r²SCAN gives gugiaite (BeCa<sub>2</sub>O<sub>7</sub>Si<sub>2</sub>) a phonon thermal conductivity κ<sub>ph</sub> in the direction where it is highest, from the Boltzmann equation with r2SCAN at room temperature of 3.90 W/(m·K).
r²SCAN gives Be<sub>3</sub>MgTe<sub>4</sub> (space group No. 215) a phonon thermal conductivity κ<sub>ph</sub> in the direction where it is highest, from the Boltzmann equation with r2SCAN at room temperature of 19.55 W/(m·K) and a r2SCAN gain in phonon thermal conductivity at room temperature with all elements monoisotopic of 13.1 %.
r²SCAN gives AlGeP (space group No. 156) a phonon thermal conductivity κ<sub>ph</sub> in the direction where it is highest, from the Boltzmann equation with r2SCAN at room temperature of 54.84 W/(m·K).
r²SCAN predicts that AsCuGeSe (space group No. 29) (temperature: 300) has a phonon thermal conductivity κ<sub>ph</sub> in the direction where it is highest, from the Boltzmann equation with r2SCAN at room temperature of 7.79 W/(m·K), a κ<sub>L</sub> (avg., isotopically pure, 300 K, r2SCAN-BTE) of 7.11 W/(m·K), a Γ<sub>4ph</sub>/Γ<sub>total</sub> of heat-carrying phonons (r2SCAN, 300 K) of 11.7 %, a r2SCAN BTE mean free path Λ<sub>50</sub> at 50% thermal conductivity accumulation at room temperature of 165.1 nm, a r2SCAN phonon thermal conductivity in the a direction at room temperature from Boltzmann transport theory of 6.96 W/(m·K) and a phonon thermal conductivity along b at room temperature from r²SCAN Boltzmann transport calculations of 6.33 W/(m·K).
r²SCAN+rVV10 gives InGeTe3 (space group R-3) (temperature: 300) a phonon thermal conductivity κ<sub>ph</sub> in the direction where it is highest, from the Boltzmann equation with r2SCAN at room temperature of 2.27 W/(m·K), a relative weight of four-phonon processes in the scattering of heat-conducting phonons at room temperature (r2SCAN Boltzmann transport) of 6.2 %, a r2SCAN BTE mean free path Λ<sub>50</sub> at 50% thermal conductivity accumulation at room temperature of 36.3 nm, a r2SCAN phonon thermal conductivity in the a direction at room temperature from Boltzmann transport theory of 2.27 W/(m·K), a phonon thermal conductivity along b at room temperature from r²SCAN Boltzmann transport calculations of 2.27 W/(m·K) and a κ<sub>ph</sub> ∥ c (300 K, BTE, r2SCAN) of 0.72 W/(m·K). When InGeTe3 (R-3) is measured, the thermal conductivity is 0.75 W/(m K) (polycrystal, 95% dense, 295 K, laser flash).
r²SCAN predicts that CaGeO<sub>5</sub>Zr (space group No. 2) has a phonon thermal conductivity κ<sub>ph</sub> in the direction where it is highest, from the Boltzmann equation with r2SCAN at room temperature of 3.13 W/(m·K).
r²SCAN+rVV10 predicts that GaSbTeZn (space group No. 160) has a phonon thermal conductivity κ<sub>ph</sub> in the direction where it is highest, from the Boltzmann equation with r2SCAN at room temperature of 16.76 W/(m·K).
r²SCAN gives wurtzite GaN a phonon thermal conductivity κ<sub>ph</sub> in the direction where it is highest, from the Boltzmann equation with r2SCAN at room temperature of 231.69 W/(m·K) and a r2SCAN gain in phonon thermal conductivity at room temperature with all elements monoisotopic of 36.8 %.
r²SCAN gives O<sub>8</sub>RbV<sub>3</sub> (space group No. 11) a phonon thermal conductivity κ<sub>ph</sub> in the direction where it is highest, from the Boltzmann equation with r2SCAN at room temperature of 2.03 W/(m·K).
r²SCAN predicts that Bi<sub>2</sub>O<sub>2</sub>S<sub>3</sub>Sr<sub>2</sub> (space group No. 12) has a phonon thermal conductivity κ<sub>ph</sub> in the direction where it is highest, from the Boltzmann equation with r2SCAN at room temperature of 2.83 W/(m·K).
r²SCAN gives BeCdSe<sub>2</sub> (space group No. 122) (temperature: 300) a phonon thermal conductivity κ<sub>ph</sub> in the direction where it is highest, from the Boltzmann equation with r2SCAN at room temperature of 7.67 W/(m·K), a κ<sub>L</sub> (avg., isotopically pure, 300 K, r2SCAN-BTE) of 7.41 W/(m·K), a relative weight of four-phonon processes in the scattering of heat-conducting phonons at room temperature (r2SCAN Boltzmann transport) of 10.3 %, a r2SCAN BTE mean free path Λ<sub>50</sub> at 50% thermal conductivity accumulation at room temperature of 162.5 nm, a r2SCAN phonon thermal conductivity in the a direction at room temperature from Boltzmann transport theory of 7.67 W/(m·K) and a phonon thermal conductivity along b at room temperature from r²SCAN Boltzmann transport calculations of 7.67 W/(m·K).
r²SCAN gives O<sub>4</sub>SnZr (space group No. 13) (temperature: 300, grain: 20) a phonon thermal conductivity κ<sub>ph</sub> in the direction where it is highest, from the Boltzmann equation with r2SCAN at room temperature of 14.43 W/(m·K), a κ<sub>L</sub> (avg., isotopically pure, 300 K, r2SCAN-BTE) of 12.97 W/(m·K), a relative weight of four-phonon processes in the scattering of heat-conducting phonons at room temperature (r2SCAN Boltzmann transport) of 2.7 %, a r2SCAN BTE mean free path Λ<sub>50</sub> at 50% thermal conductivity accumulation at room temperature of 50.0 nm, a r2SCAN phonon thermal conductivity in the a direction at room temperature from Boltzmann transport theory of 14.30 W/(m·K) and a phonon thermal conductivity along b at room temperature from r²SCAN Boltzmann transport calculations of 10.26 W/(m·K).